First-principles data

According to r2SCAN+SOC, LuPd (space group Cmcm) has a volume per atom of 20.8 Å³ per atom. As measured, LuPd (Pm-3m) has a volume of 20.04 Å³/atom (diffraction).
At the Tersoff (force field) level, ordered Ge0.125Si0.875 (space group P3m1) shows a volume per atom of 20.3 Å³ per atom.
According to r2SCAN meta-GGA, chalcopyrite zinc tin nitride has a volume per atom of 13.5 Å³ per atom.
According to r2SCAN meta-GGA, ordered In0.8Ga0.2As0.6Sb0.4 (space group R3m) (at 3 GPa) has a volume per atom of 28.5 Å³ per atom.
At the GGA-PBEsol level, LaCu2BiO2S2 (space group P4mm) shows a volume per atom of 15.9 Å³ per atom.
At the r2SCAN+SOC level, La2PtSi3 (space group Pmm2) shows a volume per atom of 22.0 Å³ per atom.
At the HSE06 hybrid DFT level, SnHgS2 (space group P3m1) (+1% uniaxial strain along [11-20]) shows a volume per atom of 30.7 Å³ per atom.
According to r2SCAN+SOC, LiCu2BiS4 (space group I-42m) (+1.5% biaxial strain in the (001) plane) has a volume per atom of 21.1 Å³ per atom.
At the WC level, WMoN (space group P4/nmm) shows a volume per atom of 11.9 Å³ per atom.
At the GGA-PBEsol level, SrIr2Zn (space group R-3m) shows a volume per atom of 22.4 Å³ per atom.
According to r2SCAN+D3(BJ), CaLaPd2As2 (space group P-3m1) has a volume per atom of 21.4 Å³ per atom.
According to HSE06 hybrid DFT, Mo3AlGa2Sb3 (space group Fmm2) (-2.4% biaxial strain in the (100) plane) has a volume per atom of 16.3 Å³ per atom.
At the MACE-MPA-0 (machine-learned potential) level, Mg2Pb3S5 (space group R-3m) shows a volume per atom of 23.2 Å³ per atom.
At the CHGNet 0.3.0 (machine-learned potential) level, AlBNP (space group Pmm2) (-2% biaxial strain in the (010) plane) (remark: doubtful: it relaxed to a cell whose proportions differ from the given one's by over 8%) shows a volume per atom of 11.5 Å³ per atom.
At the PET-MAD-S 1.6+D3(BJ) (machine-learned potential) level, ordered Sr0.75Ca0.25Se2 (space group P2) (+1.6% uniaxial strain along [001]) shows a volume per atom of 28.0 Å³ per atom.
According to PET-MAD-S 1.6 (machine-learned potential), zinc diphosphide (space group Pna2_1) has a volume per atom of 19.7 Å³ per atom. Experimentally, ZnP2 (P41212) has a volume of 19.99 Å³/atom (diffraction).
At the r2SCAN meta-GGA level, ordered Zn0.4Cd0.6S0.2Se0.8 (space group Imm2) (+1.5% biaxial strain in the (001) plane) shows a volume per atom of 25.8 Å³ per atom.
According to HSE06 hybrid DFT, BeZnSe2 (space group Pmc2_1) has a volume per atom of 19.9 Å³ per atom.
According to GGA-PBEsol, PbMg2H6 (space group P4/mmm) has a volume per atom of 12.6 Å³ per atom.
At the DFT-LDA level, GeO2 (space group Pna21) shows a volume per atom of 14.7 Å³ per atom. In experiments on GeO2 (P42/mnm), the volume is 9.26 Å³/atom (diffraction).
At the GGA-PBEsol level, ordered Ga0.25Al0.75P0.25As0.75 (space group Cm) (-1% biaxial strain in the (010) plane) shows a volume per atom of 21.9 Å³ per atom.
According to r2SCAN+rVV10, VCr (space group Pm-3m) has a volume per atom of 12.1 Å³ per atom.
At the optB88-vdW level, Ba2SrCa3As6 (space group R32) shows a volume per atom of 31.1 Å³ per atom.
According to r2SCAN meta-GGA, ZrV5W2 (space group I4/mmm) has a volume per atom of 14.9 Å³ per atom.